DFT results

| Compound | Space group | System | Theory | Remark | Result | lab value |
|---|---|---|---|---|---|---|
| ordered Hf0.8Zr0.2C | I4/mmm | - | PET-OMat-S (machine-learned potential) | - | V/N 13 A^3/atom | - |
| ScSbSe2Te | R3m | +0.75% uniaxial strain along [1-100] | PBE+D3(BJ) | - | lattice parameter a 4.004 Å; lattice constant c 28.57 Å; ρ_calc 5.708 g cm⁻³; mean nearest-neighbor separation 2.791 Å; smallest first-neighbour distance of tellurium 2.838 Å; longest Te bond length in the first coordination shell 2.842 Å | - |
| Co2P | Fm-3m | +2.25% biaxial strain in the (001) plane | DFT-r2SCAN | - | V/N 11 A^3/atom | unstrained Co2P (Pnma): volume 10.92 Å³/atom (diffraction) |
| MgSnSi2O7 | C2 | - | DFT-PBE | - | V/N 12 A^3/atom | - |
| Li2CuN | P3m1 | +1.5% uniaxial strain along [11-20] | DFT-PBEsol | - | D(E) averaged from about 0.2 eV below to about 0.2 eV above EF 0.100 states/eV per atom; energy difference ΔE with respect to the unstrained lattice 0.532 meV per atom; uniaxial stress (tension positive) 1.373 GPa | - |
| Ag3Pd3Sn2 | Pm | - | DFT (LDA) | - | V/N 16 A^3/atom | - |
| MnTiO3 | Imma | - | CHGNet 0.3.0 (machine-learned potential) | not the ground state | V/N 11 A^3/atom | MnTiO3 (R-3): volume 10.89 Å³/atom (diffraction) |
| ordered TaSe0.5S0.5 | P-6m2 | - | DFT-PBE | - | V/N 17 A^3/atom | - |
| O3-NaScO2 | - | +1.5% biaxial strain in the (0001) plane | rSCAN | - | energy difference ΔE with respect to the unstrained lattice 5.255 meV per atom; mean in-plane normal stress in the tension-positive convention 4.934 GPa | - |
| ZrTi6N7 | C2/m | - | DFT-r2SCAN | - | V/N 10 A^3/atom | - |
| orthorhombic PtSi | Pnma | - | MACE-MPA-0 (machine-learned potential) | - | energy relative to the P213 phase -226.6 meV per atom | - |
| AlB3N4 | Imm2 | at 4.5 GPa | r2SCAN+D3(BJ) | - | longest B bond length in the first coordination shell 1.508 Å; ΔV/V -9.149 % | - |
| tetrataenite (FeNi) | - | +1% biaxial strain in the (001) plane | EAM (force field) | without LO-TO splitting | highest phonon wavenumber at q = 0 (without LO–TO splitting) 518 cm^-1 | - |
| cubic CsPbBr3 | Pm-3m | -1.5% uniaxial strain along [110] | PET-MAD-S 1.6 (machine-learned potential) | - | V/N 42 A^3/atom | unstrained CsPbBr3 (Pm-3m): volume 40.45 Å³/atom (diffraction) |
| In2Ga3As5 | R3m | on the lattice of In2Ga3P5 | DFT-PBEsol | - | mean nearest-neighbor separation 2.407 Å; As-site bond length averaged over the 4 nearest neighbours 2.435 Å | - |
| ordered HgCl0.5I0.5 | I4mm | - | rev-vdW-DF2 | - | c13 13.55 GPa; c33 84.63 GPa; c44 4.25 GPa; isotropic Poisson ratio (VRH) 0.351 | - |